How well do first-principles methods describe LaTi2Al20 (Fd-3m)?

Volume: calculated: GGA-PBEsol 17.06 Å³/atom; BLYP 18.26 Å³/atom; revPBE+D3 16.41 Å³/atom; PBE0 17.15 Å³/atom; HSE 17.22 Å³/atom; SCAN 17.06 Å³/atom; vdW-DF-cx 17.24 Å³/atom; MS2 17.07 Å³/atom; r2SCANh 17.04 Å³/atom; r²SCAN 17.1 Å³/atom; revPBE 17.73 Å³/atom; revTPSS 17.06 Å³/atom; DFT-LDA 16.64 Å³/atom; GGA-PBE 17.46 Å³/atom | lab: 17.52 Å³/atom (298 K, diffraction)
Lattice constant a: calculated: vdW-DF2 14.95 Å; DFT-LDA 14.52 Å; revPBE+D3 14.45 Å; PBE0 14.67 Å; BLYP 14.98 Å; r²SCAN 14.64 Å; revTPSS 14.64 Å; SCAN 14.64 Å; rev-vdW-DF2 14.72 Å; HSE 14.69 Å; vdW-DF3-opt2 14.71 Å; GGA-PBE 14.75 Å; AM05 14.62 Å; GGA-PBEsol 14.64 Å | lab: 14.771 Å (298 K, diffraction)